First-principles data

At the HISS level, Cu3Au-type VPt₃ ([001] axis strained by +3%, remaining dimensions unchanged) (remark: without LO-TO splitting) shows a highest-frequency Γ mode without LO–TO splitting of 200 1/cm.

According to DFT-PBEsol, manganese nitride (Mn₃N) (#182) (remark: not the ground state; without LO-TO splitting) has a highest-frequency Γ mode without LO–TO splitting of 636 1/cm.

At the HSE06+D3 level, aluminum telluride (Al₂Te₅) (#36) (remark: without LO-TO splitting) shows a highest-frequency Γ mode without LO–TO splitting of 393 1/cm.

At the rVV10 level, PH₂F₃ (#63) (under 2 GPa pressure) (remark: without LO-TO splitting) shows a highest-frequency Γ mode without LO–TO splitting of 2611 1/cm.

At the DFT-PBEsol level, Mg₄VSbAs₆ (#8) (remark: without LO-TO splitting) shows a highest-frequency Γ mode without LO–TO splitting of 343 1/cm.

According to DFT-r2SCAN, ordered Hg₀.₂₅Zn₀.₇₅S (#8) (remark: without LO-TO splitting) has a highest-frequency Γ mode without LO–TO splitting of 332 1/cm.

At the DFT-PBEsol level, chalcopyrite CuBSe₂ ([110] axis strained by +3%, remaining dimensions unchanged) (remark: without LO-TO splitting) shows a highest-frequency Γ mode without LO–TO splitting of 574 1/cm.

According to DFT-PBEsol, BaSnF₄ (barium tetrafluorostannate) (#38) (remark: without LO-TO splitting) has a highest-frequency Γ mode without LO–TO splitting of 336 1/cm. When BaSnF4 (P4/nmm) is measured, the highest zone-centre phonon is 467 cm⁻¹ (powder, Raman at ambient pressure).

At the DFT (LDA) level, CuGa₃As₂Se₂ (#115) (under 1.5 GPa pressure) (remark: without LO-TO splitting) shows a highest-frequency Γ mode without LO–TO splitting of 286 1/cm.

According to DFT-r2SCAN, CuAu-I ordered In₀.₅Ga₀.₅As (uniaxially strained by +1% along [001]) (remark: doubtful: the differences between the cells may be largely numerical noise or rounding; without LO-TO splitting) has a highest-frequency Γ mode without LO–TO splitting of 247 1/cm.

At the DFT-HSE06 level, Zr2Ir3Cd2 (R-3m) (+2.4% uniaxial strain along [1-100]) (remark: without LO-TO splitting) shows a highest-frequency Γ mode without LO–TO splitting of 203 1/cm.

At the DFT-HSE06 level, rock-salt indium monoselenide (uniaxially strained by +1% along [001]) (remark: without LO-TO splitting) shows a highest-frequency Γ mode without LO–TO splitting of 93 1/cm. As measured, unstrained InSe (gamma (layered), R3m) has a highest zone-centre phonon of 227 cm⁻¹ (Raman).

According to SevenNet-l3i5+D3(BJ) (machine-learned potential), TlCl₂Br (#8) (under 4.5 GPa pressure) (remark: without LO-TO splitting) has a highest-frequency Γ mode without LO–TO splitting of 249 1/cm.

According to rVV10, As2S3 (Pmn21) (remark: without LO-TO splitting) has a highest-frequency Γ mode without LO–TO splitting of 359 1/cm.

According to r2SCAN+D3(BJ), F (fluorine) (#87) (under 1 GPa pressure) (remark: without LO-TO splitting) has a highest-frequency Γ mode without LO–TO splitting of 1029 1/cm.

At the HSE03 level, platinum lead bismuth oxide (PtPbBiO₆) (#149) (remark: without LO-TO splitting) shows a highest-frequency Γ mode without LO–TO splitting of 582 1/cm.

According to rVV10, CdHg3O4 (Pm) (+2% biaxial strain in the (010) plane, other dimensions held) (remark: without LO-TO splitting) has a highest-frequency Γ mode without LO–TO splitting of 517 1/cm.

According to DFT-PBEsol, La₄AsTe₃ (#65) (remark: without LO-TO splitting) has a highest-frequency Γ mode without LO–TO splitting of 171 1/cm.

At the DFT-r2SCAN level, beryllium silver titanium sulfide (BeAg₂TiS₄) (#121) (uniaxially strained by -2% along [100]) (remark: without LO-TO splitting) shows a highest-frequency Γ mode without LO–TO splitting of 480 1/cm.

According to SOGGA, In₃AlP₂Sb₂ (#25) (remark: without LO-TO splitting) has a highest-frequency Γ mode without LO–TO splitting of 354 1/cm.

According to DFT-PBEsol, AgAu₂PS₄ (#121) (remark: without LO-TO splitting) has a highest-frequency Γ mode without LO–TO splitting of 437 1/cm.

At the DFT-PBEsol level, CsICl₂ (cesium dichloroiodide) (#194) (cell parameters taken from RbICl₂) (remark: without LO-TO splitting) shows a highest-frequency Γ mode without LO–TO splitting of 296 1/cm.

At the DFT-PBEsol level, NaIn2GaI4 (P2/m) (+0.75% uniaxial strain along [001]) (remark: without LO-TO splitting) shows a highest-frequency Γ mode without LO–TO splitting of 130 1/cm.

According to DFT-PBEsol, intermetallic MgTiCuZn (#216) (+2% isotropic strain within the (110) plane) (remark: without LO-TO splitting) has a highest-frequency Γ mode without LO–TO splitting of 292 1/cm.